As measured, CsPbBr3 (Pnma) has a hole mass of 0.24 m_e (single crystal, angle-resolved photoelectron spectroscopy).
Q: What does r2SCAN+D3(BJ) give for CsPbBr₃ (cesium lead tribromide) in #63?
A: The hole effective mass mh* harmonically averaged over directions is 0.583 m_0.